Simulation summary

Co3Ni3N2 [P321]; PBEsol; computed band gap: 0.00 eV
Cs2CaBr4 [P4/mmm]; DD-r2SCANH with spin-orbit coupling; computed band gap: 6.99 eV
Ba2Fe6O11 [R3]; PBE+U; volume: 14.7 Å³/atom; vs experiment: Ba2Fe6O11 (Pnnm): volume = 13.97 Å³/atom (diffraction)
LiRuB [Fdd2]; r2SCAN; computed band gap: 0.00 eV
La2GaI2 [P-3m1]; r2SCAN+rVV10; computed band gap: 0.00 eV
Ba3Lu4O9 [R3]; r2SCAN, at 300 K with vibrations; volume at 300 K with vibrations by r2SCAN: 16.33 Å³ per atom; vs experiment: volume = 16.24 Å³/atom (diffraction)
K2MgSiSe4 [I-42m]; r2SCAN+rVV10; volume: 26.0 Å³/atom
K2BaI4 [I-42d]; r2SCAN+rVV10; energy of formation: -1.86 eV/atom
Li2Co3S4 [C2/c]; r2SCAN; volume: 18.4 Å³/atom
BaPbTi2O6 [I4mm]; PBE; net moment: 0.00 μB/atom
SrCuSi2O6 [P-1]; r2SCAN; density: 3.80 g/cm³; energy above competing phases: 23 meV/atom; cohesive energy: 5.88 eV/atom
NaTcAs [P4/nmm]; r2SCAN+rVV10; energy of formation: -0.34 eV/atom
NaMn2InS4 [P-3m1]; r2SCAN; volume: 21.2 Å³/atom
Cs2Fe3As4 [Ibam]; r2SCAN; volume: 26.8 Å³/atom
Re5Os2B4 [R-3m]; r2SCAN; shear modulus: 207 GPa; Young's modulus: 525 GPa
Rb2LiLaCl6 [P21/c]; TASK; computed excess of the least direct gap over the band gap in TASK: 0.00 eV